First-principles data

Compound	Space group	experimental value	Method	Atomic volume [Å3/atom]
CrUO4 (chromium monouranate)	Pbcn	volume 12.09 Å³/atom (diffraction)	DFT-r2SCAN	12.2
Hf6In2N	P-3m1	-	DFT-r2SCAN	19.5
Mg3HgS4	P-43m	-	r²SCAN+rVV10	23.2
Pd5Au	Cmmm	-	r²SCAN+rVV10	15.2
TaNb12In3	Pmmm	-	DFT-r2SCAN	18.6
Mg3Ga2Se6	R3	-	r²SCAN+rVV10	26.1
RaLaMn2O6	P4/mmm	-	r²SCAN+U	12.3
Y2ZrPd3Al3	Amm2	-	DFT-r2SCAN	19.1
2H-YCuO2	P63/mmc	-	DFT-r2SCAN	15.3
CsSO2F (cesium fluorosulfinate)	Pnma	-	DFT-HSE06	23.4
CaHf2Ir3	P4/mmm	-	OFR2	18.1
Cu2GaAlO4	P-3m1	-	DFT-HSE06	10.5
InSnO3	P-31m	-	DFT-r2SCAN	17.1
NdFe2Ge2	I4/mmm	-	DFT-r2SCAN	17.6
LiSi2N3	Cmc21	-	DFT-r2SCAN	9.7
CaBiTaO5	P21/c	-	r²SCANh	13.4